DFT results

Q: What does r²SCAN give for monoclinic MoO2 in P21/c?
A: The ratio of the second-largest to the largest principal plasma energy is 0.93, the integrated solar absorptance A_sol of an optically flat surface is 58 %, the daylight transmittance at a film thickness of 200 nm is 2 %, the negative of the ratio of the real to the imaginary part of the permittivity at 555 nm is 0.00, the reflectance R at λ = 555 nm is 19 % and the polarization contrast in reflectance at 555 nm is 7 points.

Task: estimate the rev-vdW-DF2 result for Sr2Te5Cl2 in Cmcm.
Answer: net spin moment 0.00 μB per atom

Task: estimate the HSE result for Tl2Pd3Te4 in Fddd, #70.
Answer: volume 28.6 Å³ per atom

Task: estimate the r2SCAN, from the optical spectrum result for Na4Li8Sn3P in Pm-3m, #221.
Answer: ωp,intra 3.53 eV

Q: What does r2SCAN+U give for Li2CoFeO4 in P2/m, #10?
A: The enthalpy of formation is -1.79 eV/atom.

In experiments on Li3P (P63/mmc), the bulk modulus is 30 GPa (hexagonal Na3As-type, powder, 300 K, XRD pressure-volume data).
Q: What does r2SCAN+rVV10, Reuss's bound at 300 K give for hexagonal Li3P in P63/mmc?
A: The r2SCAN-calculated K_Reuss at 300 K is 38.1 GPa.

Q: What does r2SCAN+rVV10 with the gap of HSE06, with independent particles give for ordered Bi2Se2.5S0.5 in P21/m, #11?
A: The optical constant k of the film at 365 nm is 3.18 and the index of refraction of the film at 365 nm is 4.10.

Q: What does r²SCAN give for PbTa2O6 in C2/c, #15?
A: The G-modulus is 65 GPa and the Young's modulus is 165 GPa.

Q: What does r²SCAN give for Gd9Ti6NbO28 in P1, #1 (remark: the magnetic order is undecided)?
A: The net spin moment is 0.16 μB per atom.

Task: estimate the r²SCAN result for ScSI in Pmmn.
Answer: bulk modulus B0 18 GPa

Task: estimate the r²SCAN result for Fe2Ni in Immm.
Answer: crystallographic density Dx 8.16 g cm⁻³, energy relative to the most stable decomposition products 38 meV atom⁻¹, cohesive energy (E_coh) 4.70 eV/atom and DOS at the Fermi level 0.53 per eV per atom

Q: What does ensemble Monte Carlo (on r2SCAN's valleys corrected by HSE06, with an input set by hand) give for wurtzite MgS (bands: hse06, direction: fastest, kelvin: 600, field: 100, length: 50, height: 1.75) (remark: with an input chosen by hand)?
A: The average electron velocity over the first 50 nm at 100 kV/cm and 600 K is 0.69 10⁷ cm/s and the electron mobility parallel to the electric field at 600 K (Monte Carlo) is 80 cm²/(V s).

Task: estimate the r²SCAN result for LaGaC3 in P6/mmm, #191.
Answer: crystallographic density Dx 5.44 g cm⁻³, energy relative to the most stable decomposition products -19 meV atom⁻¹, cohesive energy (E_coh) 6.30 eV/atom and DOS at the Fermi level 0.18 per eV per atom

Q: What does r²SCAN give for K3Na3Ni4O8 in P1, #1?
A: The crystallographic density Dx is 3.40 g cm⁻³, the energy relative to the most stable decomposition products is 21 meV atom⁻¹ and the cohesive energy (E_coh) is 4.00 eV/atom.

Task: estimate the r2SCAN+rVV10 result for CaPbSe2 in I41/amd.
Answer: bulk modulus B0 54 GPa

Q: What does GGA-PBEsol give for Li4C4Bi in R-3m?
A: The crystallographic density Dx is 3.53 g cm⁻³, the energy relative to the most stable decomposition products is 69 meV atom⁻¹ and the DOS at the Fermi level is 0.18 per eV per atom.